Calculated properties

formula	symmetry	theory	isotropic shear modulus [GPa]	Young's modulus (isotropic average) [GPa]	Poisson's ratio of a randomly oriented polycrystal	elastic constant C11 [GPa]	elastic constant C12 [GPa]	elastic constant C13 [GPa]	observed
rocksalt ZrN	-	RPBE	142	355	0.252	499	108	108	shear modulus = 159 GPa (NaCl type), Young's modulus = 340 GPa (sound velocity), Poisson's ratio = 0.22 (sound velocity), C11 = 471 GPa (rock salt), C12 = 88 GPa (295 K, neutron scattering)
wolframite InTaO4	P2/c, No. 13	r2SCAN	76.1	202	0.323	274	158	157	-
jadarite (NaLiHSiB3O8)	-	r2SCAN	38.2	94.3	0.235	126	28.5	13.9	-
Ca1 O1	-	SCAN	83.0	202	0.217	237	60.4	60.4	shear modulus = 81 GPa, Young's modulus = 181 GPa (polycrystal, 273 K), Poisson's ratio = 0.223 (rock salt, 273 K, Hill average of single-crystal constants, ultrasonic pulse), C11 = 221.89 GPa (rock salt, 298 K, sound velocities), C12 = 60 GPa (lime, single crystal, 298 K)
cubic Co1 S2	Pa-3, No. 205	revPBE	67.1	168	0.250	197	69.4	69.4	-
hexagonal LuMnO3	P6_3cm, No. 185	LAK	82.8	215	0.301	248	123	136	-
cubic Bi1 La1 Pd1	F-43m, No. 216	PBE	31.9	83.2	0.302	122	44.0	44.0	Young's modulus = 83 GPa (half-Heusler, polycrystal, PEM)
rocksalt BaS	Fm-3m, No. 225	vdW-DF3-opt2	26.1	66.0	0.262	106	16.3	16.3	-
sillenite-type Bi12GeO20	-	r2SCAN+D3	36.1	91.7	0.270	137	31.4	31.4	shear modulus = 32 GPa, Young's modulus = 82 GPa, Poisson's ratio = 0.28, C11 = 128 GPa (single crystal, constant electric field), C12 = 30.5 GPa (single crystal, 300 K)
Cr2AlC MAX phase	P6_3/mmc, No. 194	RPBE	125	299	0.196	327	64.1	88.0	shear modulus = 121 GPa (ceramic), Young's modulus = 288 GPa (211 MAX phase), Poisson's ratio = 0.2
hedenbergite (CaFeSi2O6)	-	optB86b-vdW	58.9	152	0.293	233	94.4	71.6	shear modulus = 61 GPa (hedenbergite, single crystal, 298 K, isotropic aggregate value)
delafossite CoPdO2	R-3m, No. 166	r2SCAN+D3	97.4	257	0.318	359	136	144	-